Computed values

- CaNiC (space group P42/mmc): HSE12s density of states within about 0.2 eV of the Fermi level 0.316 states/eV per atom, shear modulus (Hill average) 49.33 GPa, Young's modulus (Hill average) 127.5 GPa, elastic constant C11 309.6 GPa, elastic constant C12 22.62 GPa, elastic constant C13 43.60 GPa
- orthorhombic ordered HgS0.4Te0.6 (space group Imm2): HSE06 hybrid DFT calculated band gap 0.00 eV
- rhombohedral Zr2CO (space group R-3m), -1% uniaxial strain along [0001]: DFT (PBEsol) phonon-limited resistivity at 300 K 14.9 μΩ cm
- NbWSSe3 (space group P3m1): GFN1-xTB (tight binding) (remark: doubtful: it relaxed to a cell whose proportions differ from the given one's by over 8%; without LO-TO splitting) highest zone-center phonon 329 cm⁻¹
- wurtzite BeS (space group P63mc), at 4 GPa: HSE06 hybrid DFT calculated band gap 4.52 eV; vs expt.: BeS (F-43m) at ambient pressure: band gap = 5.5 eV
- rhombohedral ordered Mg0.4Cd0.6Se (space group R-3m): GW (G0W0@r²SCAN) calculated smallest direct gap 1.246 eV
- tetragonal InZnTiZr (space group P4mm): HSE06 hybrid DFT bulk modulus 105 GPa
- trigonal ordered Si0.5Ge0.5 (space group P-3m1): GFN1-xTB (tight binding) energy relative to the zinc blende structure -4.77 meV/atom
- rhombohedral Al2Ga2In3P7 (space group R3m): r2SCAN meta-GGA electron effective mass 0.21 electron masses
- trigonal VHf3Ta2C3 (space group P3m1): PET-OMAD-S (machine-learned potential) (remark: without LO-TO splitting) highest zone-center phonon 674 cm⁻¹
- GaAl3N4 (space group R3m): DFT (PBEsol) lowest optical phonon at the zone centre (negative if imaginary) 124.8 cm⁻¹, mean lattice thermal conductivity at 300 K 123.5 W/(m K), lattice thermal conductivity across the c axis at 300 K 156.6 W/(m K), mean lattice thermal conductivity at 300 K with a single isotope of each element 128.8 W/(m K)
- cubic InPd3 (space group Pm-3m), +2% uniaxial strain along [001]: DFT-LDA density of states within about 0.2 eV of the Fermi level 0.804 states/eV per atom, mean Fermi velocity 3.596 10⁵ m/s, energy relative to the unstrained cell 1.278 meV/atom, uniaxial stress, positive in tension 1.453 GPa
- monoclinic In3AgSr2 (space group Cm): r2SCAN meta-GGA phonon-limited resistivity at 300 K 42.8 μΩ cm
- tetragonal strontium orthoplumbate (space group I4/mmm): HSE06 hybrid DFT calculated smallest direct gap 3.291 eV; vs expt.: Sr2PbO4 (orthorhombic Pbam): band gap = 1.75 eV (powder, 300 K, UV-Vis diffuse reflectance)
- triclinic TeSe3O (space group P1), +2% biaxial strain in the (010) plane: r²SCAN50 calculated band gap 4.46 eV
- monoclinic Au3Na2CsBr6 (space group C2/m): r2SCAN meta-GGA (remark: doubtful) hole mass (harmonic mean over directions) 2.141 m_e
- hexagonal Cr2CSn (space group P6_3/mmc): r2SCAN meta-GGA (remark: doubtful: the run may have ended in a false, metastable or unconverged electronic or spin state) density of states within about 0.2 eV of the Fermi level 0.566 states/eV per atom, spin polarisation near the Fermi level 11.41 %, largest spin moment on one atom 1.431 μB
- tetragonal ZnMgSr2N (space group P4/mmm): DFT-LDA density of states within about 0.2 eV of the Fermi level 0.627 states/eV per atom
- tetragonal magnesium boron nitride (space group P4/mmm): r²SCANh volume 10.6 Å³ per atom; vs expt.: Mg3BN3 (P63/mmc): volume = 12.46 Å³/atom (diffraction)
- tetragonal Bi2OS2 (space group P4/nmm), -3% biaxial strain in the (110) plane: HSE06+D3 calculated band gap 1.04 eV; vs expt.: Bi2OS2 (P4/nmm): optical gap = 0.99 eV (from a Tauc plot that assumes a direct transition, at an unstated temperature, by diffuse reflectance, on a powder)
- Nb3WCN2 (space group Imm2): r2SCAN meta-GGA phonon-limited resistivity at 300 K 38.1 μΩ cm
- rhombohedral ZrTeHBr (space group R3m): vdW-DF3-opt1 volume 20.7 Å³ per atom
- monoclinic ordered Na0.5Li1.5SrO2 (space group Cm): r2SCAN meta-GGA shear modulus (Hill average) 43.33 GPa, Young's modulus (Hill average) 109.3 GPa, highest zone-centre vibration of the computed cell 563.2 cm⁻¹, energy of mixing from Na2SrO2 and Li2SrO2 in the P-3m1 structure 22.71 meV/atom, Poisson's ratio (Hill average) 0.261, longitudinal speed of sound in a polycrystal 6.065 km/s
- YZrCu2 (space group Fm-3m): TM formation energy -0.04 eV per atom